HISS predicts that L12 MnNi₃ (space group #221) (remark: doubtful: the run may have ended in a false, metastable or unconverged electronic or spin state) has a DOS within ~0.2 eV of E_F of 0.286 states/eV per atom and a spin polarisation in the vicinity of the Fermi level of -25.33 %. SG4 gives Na2Ag2Br3I (space group P4/mmm) an orientationally averaged effective hole mass (harmonic average) of 0.429 m_e, a Hill-averaged shear modulus G_H of 11.20 GPa, a modulus of elasticity (Hill average) of 30.02 GPa, a highest Γ-point phonon frequency of the simulation cell of 203.2 1/cm, a ν_VRH of 0.340 and a polycrystalline longitudinal elastic wave velocity v_l of 3.008 km s⁻¹. SevenNet-l3i5+D3(BJ) (machine-learned potential) predicts that ScGaAl2N4 (space group Cm) (-1% uniaxial strain along [001]) has a V/N of 11.6 Å^3/atom. BEEF-vdW predicts that orthorhombic NiSi (space group #62) has a heat of formation of -0.45 eV/atom. In the lab, NiSi (Pnma) shows a formation enthalpy of -86.3 kJ/mol. WC gives TaNiSi (space group #216) (under 15 GPa) a V/N of 13.9 Å^3/atom. DFT-LDA predicts that Hf2ZrS4Te2 (space group P3m1) has a V/N of 22.7 Å^3/atom. r2SCAN meta-GGA predicts that SrMgPCl (space group #156) (remark: without LO-TO splitting) has a highest optical phonon frequency at Γ of 307 1/cm. DFT (PBEsol) gives CaMg₅Se₆ (space group #12) an orientationally averaged effective hole mass (harmonic average) of 0.356 m_e, a Hill-averaged shear modulus G_H of 40.46 GPa, a modulus of elasticity (Hill average) of 99.65 GPa, a ν_VRH of 0.232 and a polycrystalline longitudinal elastic wave velocity v_l of 5.269 km s⁻¹. HISS gives Ca₂CuNiGe₂ (space group #115) a bulk modulus of 62 GPa. HSE06 hybrid DFT gives ordered RbLiTe₀.₅Se₀.₅ (space group #74) ([001] axis strained uniaxially by +1%) a V/N of 29.9 Å^3/atom. r2SCAN+rVV10+SOC predicts that CuGaSeTe (space group #24) ((100) in-plane biaxial strain of +1.6%) has a strain energy E_s of 3.013 meV per atom and an average in-plane stress (tensile positive) of 1.225 GPa. HSE06 hybrid DFT predicts that ordered Al₀.₇₅In₀.₂₅Se (space group #221) has a heat of formation of -0.41 eV/atom. HSE06 hybrid DFT gives Sn3GeO8 (space group P-4m2) (at 2.5 GPa) a unit-cell parameter a of 3.906 Å, a unit cell dimension c of 9.893 Å, a crystal density of 6.126 g cm⁻³ and a mean distance to the closest neighbouring atom of 1.967 Å. PET-OMAD-S+D3(BJ) (machine-learned potential) gives BaAgSeF (space group P4/nmm) (+3% uniaxial strain along [100]) a V/N of 20.8 Å^3/atom. DFT (PBEsol) predicts that KGaO₂ (space group #194) has a lowest optical phonon frequency at Γ (imaginary shown as negative) of 66.44 1/cm, a one-third of the trace of the high-frequency dielectric tensor of 3.771, a directionally averaged long-wavelength refractive index of 1.942 and a n_e − n_o of -0.105. r2SCAN meta-GGA gives ordered PtI₀.₅Br₁.₅ (space group #1) ((001) in-plane biaxial strain of -3%) a low-frequency dielectric constant of 6.9. MACE-MPA-0 (machine-learned potential) gives GeSi₂C₃ (space group #156) a V/N of 11.1 Å^3/atom. r2SCAN meta-GGA gives CdAl₂SeTe₃ (space group #1) a V/N of 31.3 Å^3/atom. AM05 predicts that BaAu₃Si (space group #160) has a V/N of 22.7 Å^3/atom. DFT (PBEsol) predicts that MnTe (space group P63/mmc) (remark: not the ground state) has a V/N of 20.7 Å^3/atom. Measurements on MnTe (Fm-3m) find a volume of 26.73 Å³/atom (diffraction). MEAM (force field) gives V₂Ni (space group #69) ((010) in-plane biaxial strain of +1%) (remark: doubtful: it relaxed to a cell whose proportions differ from the given one's by over 8%) a V/N of 12.9 Å^3/atom. PBE0-1/3 gives ordered NaIn₀.₅Ga₀.₅Se₂ (space group #82) (under 1.5 GPa) a V/N of 26.9 Å^3/atom. rMS-RPBEl gives LaAuSe₂ (space group #12) ((001) in-plane biaxial strain of -1%) a strain energy E_s of 1.041 meV per atom and an average in-plane stress (tensile positive) of -0.488 GPa. SOGGA predicts that ordered Sc₀.₄In₀.₄Al₀.₂N (space group #166) (remark: without LO-TO splitting) has a highest optical phonon frequency at Γ of 662 1/cm. PBEsol+D3(BJ) predicts that cubic Mg₂Si ((110) in-plane biaxial strain of -1.5%) has a lowest optical phonon frequency at Γ (imaginary shown as negative) of 274.3 1/cm. PET-MAD-S 1.6 (machine-learned potential) predicts that ordered BeZnS₀.₅Te₁.₅ (space group #25) has a heat of formation of -0.61 eV/atom. HISS gives Pt4Zn (space group I4/m) (remark: without LO-TO splitting) a highest optical phonon frequency at Γ of 188 1/cm. r2SCAN+D3(BJ) predicts that K3NaS4O10 (space group Pm) has a computed lowest direct bandgap of 3.793 eV. DFT (PBEsol) predicts that In₃TaS₄ (space group #217) has a lowest optical phonon frequency at Γ (imaginary shown as negative) of 24.76 1/cm, a one-third of the trace of the high-frequency dielectric tensor of 9.352, a directionally averaged long-wavelength refractive index of 3.058 and a n_e − n_o of 0.000. RPA@r2SCAN predicts that NbCoCu₄ (space group #216) has a heat of formation of 0.08 eV/atom. r2SCAN meta-GGA predicts that Ta₅NbC₃ (space group #156) has a heat of formation of -0.71 eV/atom. r2SCAN+rVV10 predicts that ordered CaGe₂As₀.₅P₁.₅ (space group #6) (+6.75% shear, axes [010] and [001]) has a DOS within ~0.2 eV of E_F of 0.068 states/eV per atom, a strain energy E_s of 20.45 meV per atom and a shear stress component of 4.638 GPa.